[LDA] Sc3Fe2Si3 (Cmcm): volume = 15 Å³/atom
[LDA] ordered Sn0.625Si0.375 (P1), (001) biaxial strain, ε = -0.8%: volume = 25 Å³/atom
[LDA] Cs2FBr (P4/mbm): volume = 31 Å³/atom
[WC] hcp tin, under 1.5 GPa: volume = 26 Å³/atom [measured: Sn (I41/amd) at ambient pressure: volume = 27.06 Å³/atom (298 K, diffraction)]
[PBE] barium lead titanium oxide Ba2PbTiO6 (P4/mmm), under 8 GPa: volume = 14 Å³/atom
[PET-OMat-S (machine-learned potential)] B2PN (P-4m2): volume = 9 Å³/atom
[SevenNet-l3i5 (machine-learned potential)] aluminum scandium tantalum oxide AlScTa2O8 (P2), under uniaxial strain of +2% in the [001] direction: volume = 11 Å³/atom
[r2SCAN] PbSnSTe (P4/mmm), under 3 GPa: volume = 29 Å³/atom